Compound, Space group, experiment, Theory, Remark, Result
FeMnTaGe, "F-43m, No. 216", -, r2SCAN, -, "pressure coefficient of the band gap dE_g/dP -4.1 meV/GPa; theoretical hydrostatic deformation potential of the gap (dE_g/dlnV) 1.04 eV; theoretical direct band gap deformation potential ∂Eg,dir/∂ln V -0.73 eV; bulk modulus B 252 GPa"
Zn2KCs3Br8, "P-3m1, No. 164", -, r²SCAN+rVV10, -, mean net atomic charge of Cs from Bader analysis 0.87 e; mean net atomic charge of K from Bader analysis 0.82 e; mean net atomic charge of Zn from Bader analysis 1.03 e; mean net atomic charge of Br from Bader analysis -0.69 e
CdPb4F10, "R-3m, No. 166", -, r2SCAN, -, conduction-band effective mass parallel to the ab plane 0.89 m_e
Y2CuSn6, Cmmm, -, r2SCAN, -, mean net atomic charge of Y from Bader analysis 1.55 e; mean net atomic charge of Cu from Bader analysis -0.35 e; mean net atomic charge of Sn from Bader analysis -0.46 e
AlInCu2Pd2Ti2, "P-4m2, No. 115", -, r2SCAN, "metallic, and in good metals electrons carry most of the heat", Wiedemann–Franz estimate of the electron thermal conductivity in PBEsol at 300 K 17 W/mK; ratio of bulk modulus to shear modulus 3.22; speed of sound (longitudinal) 5.19 km/s; shear-wave speed cs 2.43 km/s; average sound velocity 2.74 km/s; Debye temperature 331 K; minimal lattice thermal conductivity (k_min) 0.92 W/mK
BiGa3In3, "R-3, No. 148", -, r2SCAN, -, imaginary part of the dielectric constant due to interband transitions at 3 eV 9.8; imaginary part of the dielectric constant due to interband transitions at 5 eV 1.9
InLa2O2, "I4/mmm, No. 139", -, r2SCAN, -, "pressure coefficient of the band gap dE_g/dP 17.1 meV/GPa; theoretical hydrostatic deformation potential of the gap (dE_g/dlnV) -0.94 eV; theoretical direct band gap deformation potential ∂Eg,dir/∂ln V -0.34 eV; normalized volume derivative of the magnetic moment, (V/M)(dM/dV) 0.05; bulk modulus B 54.8 GPa"
VIrNiS4, "Imma, No. 74", -, HSE06, -, theoretical minimum direct band gap 0.91 eV
FeAmTeO6, P-31c, -, r²SCAN+U, -, DOS effective mass md* of the conduction band 8.0 m_e; NC (300 K) 5.7e+20 per cm³; separation between the lowest conduction band and the next one of the same spin 0.00 eV; energy separation to the opposite-spin conduction band minimum 1.60 eV; effective mass of holes 14 m_e; hole DOS mass mdh 9.1 m_e
EuTh4As5, C2/m, -, r²SCAN+rVV10, -, Vzz at the Eu nucleus -0.48 ×10²¹ V/m²; electric field gradient asymmetry η at the europium nucleus 0.07; unsigned quadrupole coupling constant (QCC) of Eu 10.4 MHz; highest Eu NQR frequency 3.12 MHz
La2O2(CN2), P63/mmc, -, r²SCAN shifted to the HSE06 gap, -, RI at 589 nm (polarization ⊥ c) 1.89; index of refraction for c-polarized light (589 nm) 2.22
Hg2H3S2, "P1, No. 1", -, r²SCAN+rVV10, -, unscreened Drude plasma frequency ħω_p 2.85 eV; minimum unscreened plasma energy over polarizations 0.43 eV; energy of the lowest plasmon mode 2.00 eV; interband absorption edge 1.94 eV; photon-energy span of the clear window above the plasmon 0.00 eV; solar absorptance at zero transmittance 66 %
Y3CBi, "P4/mbm, No. 127", -, r2SCAN, -, normalized first moment of the occupied Bi 6p projected density of states about EF -3.54 eV
InNb6Si, "Pm-3, No. 200", -, r2SCAN, -, Drude plasma frequency 3.92 eV; rms band velocity at the Fermi level 2.84 ×10⁵ m/s; λ × ρ0 10.1 ×10⁻¹⁶ Ω m²
Al3CoSc3Ge2, "P-62m, No. 189", -, r2SCAN, -, nearest-neighbour Co–Al distance 2.51 angstrom; nearest-neighbour Al–Ge distance 2.61 angstrom; nearest-neighbour Sc–Co distance 2.66 angstrom
InAu4Ca, "Cmcm, No. 63", -, r2SCAN, -, volume 21 Å3/atom
FeSi-type AlPt, -, -, r2SCAN, -, unscreened Drude plasma frequency ħω_p 2.91 eV; energy of the lowest plasmon mode 21.34 eV; solar absorptance at zero transmittance 45 %; visible light transmission (VLT) through a 10 nm film 25 %; average interband contribution to Im(ε) in the 800–2500 nm range 26
NbS, "Pnma, No. 62", NbS (P-6m2): volume 15.55 Å³/atom (diffraction), r2SCAN, -, volume 16 Å3/atom
InRbO, "C2/m, No. 12", -, r²SCAN+rVV10, -, volume 24 Å3/atom
ZrYSi2, "Pmc2_1, No. 26", -, r2SCAN, -, CIELAB lightness 73; a* 2; CIELAB b* 0.00; metric chroma C*ab 2
HoPmCe2N4, "P2/m, No. 10", -, r2SCAN, -, volume 16 Å3/atom
Ba2Ir3CuSn4, P-4m2, -, r2SCAN, -, nearest-neighbour Cu–Sn distance 2.68 angstrom; nearest-neighbour Ir–Sn distance 2.68 angstrom; nearest-neighbour Ba–Ir distance 3.50 angstrom
Bi2NiFeHf2, "I-42d, No. 122", -, r2SCAN, -, Vzz at the Hf nucleus -7.46 ×10²¹ V/m²; electric field gradient asymmetry η at the hafnium nucleus 0.92; unsigned quadrupole coupling constant (QCC) of Hf 608 MHz; highest Hf NQR frequency 118 MHz; Vzz at the Fe nucleus 0.29 ×10²¹ V/m²; electric field gradient asymmetry η at the iron nucleus 0.00
ZnZr2P, "Amm2, No. 38", -, r2SCAN, -, Zr 4d electron count per atom (filled states) 3.3; normalized first moment of the occupied Zr 4d projected density of states about EF -2.04 eV; Zn 3d electron count per atom (filled states) 9.9; normalized first moment of the occupied Zn 3d projected density of states about EF -7.70 eV; P 3p electron count per atom (filled states) 3.9; normalized first moment of the occupied P 3p projected density of states about EF -4.32 eV